At the r²SCAN+rVV10 level, tetragonal Ba8Bi4H2O (space group I4/mmm, no. 139) shows a volume of 34.8 Å³ per atom.
At the r²SCAN+U+rVV10 level, saltonseaite (K3NaMnCl6) (space group R-3c) shows a volume of 25.7 Å³ per atom. Measurements on it find a volume of 26.80 Å³/atom (diffraction).
According to r²SCAN+rVV10, cubic SiAs4Se8 (space group F-43m, no. 216) has a volume of 25.0 Å³ per atom.
At the DFT (r2SCAN) level, monoclinic Ca2SiF8 (space group C2/m, no. 12) shows a volume of 12.2 Å³ per atom.
At the DFT (r2SCAN) level, Ca2V2O7 (space group C2/m) shows a volume of 14.7 Å³ per atom.
At the DFT (r2SCAN) level, anti-CdI2-type Ti2O (space group P-3m1, no. 164) shows a volume of 12.1 Å³ per atom.
At the DFT (r2SCAN) level, melilite-type Sm2Be2GeO7 shows a volume of 11.4 Å³ per atom. In the lab, it shows a volume of 11.47 Å³/atom (diffraction).
According to DFT (r2SCAN), orthorhombic Y2O2(CO3) (space group Cmcm, no. 63) has a volume of 12.1 Å³ per atom.